## tetragonal copper monoxide (CuO) (space group P4_2/mmc, #131), under uniaxial strain of +1.2% in the [001] direction
CHGNet 0.3.0 (machine-learned potential) results
remark: without LO-TO splitting
top zone-centre optical mode: 414 cm⁻¹
experiment: unstrained CuO (monoclinic (tenorite), C2/c): highest zone-centre phonon = 625 cm⁻¹ (powder, 300 K, Raman spectroscopy)

## Bi2In4SeTe8 (space group Cm)
PBE+D3(BJ) results
E_f: -0.25 eV per atom

## NbW3S8, ultrathin sheet, -2.4% uniaxial strain along the shortest lattice vector
GFN1-xTB (tight binding) results
electronic density of states near the Fermi level (within about 0.2 eV): 0.517 states/eV per atom
strain energy: 5.493 meV atom⁻¹
in-plane uniaxial stress (+ tensile, − compressive): -2.463 N/m

## Y2ScInN4 (space group R-3m), +3% biaxial strain in the (10-10) plane
r2SCAN results
directionally averaged hole effective mass (harmonic mean): 0.449 m0

## hexagonal MoWS4 (space group P-6m2, #187), under biaxial strain of -2% in the (0001) plane
PET-MAD-S 1.6+D3(BJ) (machine-learned potential) results
remark: without LO-TO splitting
top zone-centre optical mode: 452 cm⁻¹

## ZrNbN2 (space group Imma)
PET-MAD-S 1.6 (machine-learned potential) results
atomic volume: 11.5 Å³/atom

## tetragonal NbTaC2 (space group P4/mmm, #123), same cell size and shape as ZrTaC2
PET-OMAD-S (machine-learned potential) results
G_Hill: 125.4 GPa
E_Hill: 318.1 GPa
elastic stiffness constant C11: 385.6 GPa
elastic stiffness constant C12: 180.6 GPa
elastic stiffness constant C13: 114.3 GPa
elastic stiffness constant C33: 472.7 GPa

## trigonal Cs4Au6S5 (space group P31m, #157)
PET-OMat-S (machine-learned potential) results
atomic volume: 36.1 Å³/atom
experiment: volume = 32.04 Å³/atom (diffraction)

## trigonal PbSi5 (space group P3m1, #156), under uniaxial strain of -1.2% in the [0001] direction
PBE results
calculated E_gap: 0.00 eV

## orthorhombic Pt4Ni2CuAgAl8 (space group Imm2, #44), under biaxial strain of +3% in the (001) plane
PBEsol results
electronic density of states near the Fermi level (within about 0.4 eV): 0.302 states/eV per atom

## MgZnNBr (space group R3m), at 0.5 GPa
HSE06@PBE results
calculated E_gap: 2.47 eV

## trigonal Ga4SeS3 (space group P3m1, #156)
HSE06@PBE results
calculated min. direct gap: 2.153 eV

## hcp Ir (space group P63/mmc)
TPSS results
frequency of the lowest Γ-point optical mode (negative values denote imaginary frequencies): 122.7 cm⁻¹

## α-trigermanium tetranitride, under biaxial strain of +3% in the (0001) plane
PBE results
electron band mass: 0.23 m0

## cubic BST 50/50 (BaSrTi2O6) (space group Fm-3m, #225)
PBE results
calculated E_gap: 1.81 eV
experiment: Ba0.5Sr0.5TiO3 (alloy, Pm-3m): optical gap = 3.96 eV (film)

## monoclinic Co4B3 (space group C2/c, #15)
LDA results
electronic density of states near the Fermi level (within about 0.4 eV): 0.910 states/eV per atom